DFT results

We ran DFT-r2SCAN on KNb5O8 (P4/m) and found that its magnetization M is 0.0 μ_B/atom.
We ran DFT-r2SCAN on monoclinic F₄MoTl (C2) and found that its magnetization M is 0.0 μ_B/atom.
We ran DFT-r2SCAN on Na2AgI4 (C2/m) and found that its magnetization M is 0.0 μ_B/atom.
When hexagonal Mn₃PZr₂ (P6₃/mmc) is calculated with DFT-r2SCAN, the magnetization M is 0.0 μ_B/atom.
When monoclinic O₅RbSnTa (P2₁/m) is calculated with DFT-r2SCAN, the magnetization M is 0.0 μ_B/atom.
When tetragonal Cl₄CuGa (P4̄2c) is calculated with r²SCAN+rVV10, the magnetization M is 0.0 μ_B/atom.
We ran DFT-r2SCAN on hexagonal BFe₃Mn₃P₂ (P6̄2m) and found that its magnetization M is 1.6 μ_B/atom.
We ran r²SCAN+rVV10 on orthorhombic Rb₂Te₂ (Pbam) and found that its magnetization M is 0.0 μ_B/atom.
We ran rev-vdW-DF2 on monoclinic Cl₃NS (P2₁/m) and found that its magnetization M is 0.0 μ_B/atom.
We ran vdW-DF3-opt2 on orthorhombic Au₃HoPd₄ (Pmmm) (remark: 4f moments left out) and found that its magnetization M is 0.0 μ_B/atom.
Experimentally, CrKSe2 (R-3m) has a saturation moment per atom of 0.6825 μB (in a saturating field, 2 K, vibrating-sample magnetometry). We ran DFT-r2SCAN on cubic CrKSe₂ (Fd3̄m) and found that its magnetization M is 0.8 μ_B/atom.
We ran r²SCAN+rVV10 on monoclinic Co₂S₇ (P2₁/m) and found that its magnetization M is 0.0 μ_B/atom.
When monoclinic Bi₂KNaO₄ (C2) is calculated with DFT-r2SCAN, the magnetization M is 0.0 μ_B/atom.
When monoclinic CoF₆K₂Pd (P2₁/c) is calculated with r²SCAN+U, the magnetization M is 0.1 μ_B/atom.
When Li7Ti10Ni11Al11 (Pmm2) is calculated with DFT-r2SCAN (remark: the magnetic order is undecided), the magnetization M is 0.0 μ_B/atom.
When Na4Ni3MnO8 (R-3m) is calculated with DFT-r2SCAN (remark: the magnetic order is undecided), the magnetization M is 0.1 μ_B/atom.
When hexagonal Co₃Mg₂Zn (P6₃/mmc) is calculated with DFT-r2SCAN, the magnetization M is 0.7 μ_B/atom.
When rhombohedral Co₃O₈V₂ (R3̄m) is calculated with PBE+U, the magnetization M is 0.7 μ_B/atom.
When cubic N₃ThV (Pm3̄m) is calculated with DFT-r2SCAN, the magnetization M is 0.0 μ_B/atom.
When monoclinic Au₂P₇ (C2/m) is calculated with DFT-r2SCAN, the magnetization M is 0.0 μ_B/atom.
We ran r²SCAN+rVV10 on KAuI4 (I4/mcm) and found that its magnetization M is 0.0 μ_B/atom.
When hexagonal BaTe₃V (P6₃/mmc) is calculated with DFT-PBE, the magnetization M is 0.2 μ_B/atom.
When tetragonal Br₄I₂PdTl₂ (I4/mmm) is calculated with r²SCAN+rVV10, the magnetization M is 0.0 μ_B/atom.
We ran DFT-PBE on rhombohedral NOP (R32) and found that its magnetization M is 0.0 μ_B/atom.
When triclinic Bi₄CoNiO₈ (P1̄) is calculated with r²SCAN+U (remark: the magnetic order is undecided), the magnetization M is 0.0 μ_B/atom.
We ran DFT-PBE on CrCl2 (I4/mmm) and found that its magnetization M is 0.0 μ_B/atom.
When tetragonal CsCu₄Se₃ (P4/mmm) is calculated with DFT-r2SCAN, the magnetization M is 0.0 μ_B/atom.
We ran r²SCAN+rVV10 on CrSeI (P63mc) (remark: the magnetic order is undecided) and found that its magnetization M is 1.0 μ_B/atom.
We ran HSEsol on tetragonal ordered Cd₀.₂₅Zn₀.₇₅Te (I4̄2m) and found that its magnetization M is 0.0 μ_B/atom.
We ran DFT-PBEsol on Heusler GaNbRu₂ and found that its magnetization M is 0.0 μ_B/atom.
We ran DFT-r2SCAN on orthorhombic InKSn₂ (Cmcm) and found that its magnetization M is 0.0 μ_B/atom.
When monoclinic NaO₅PV (Cc) is calculated with DFT-r2SCAN, the magnetization M is 0.0 μ_B/atom.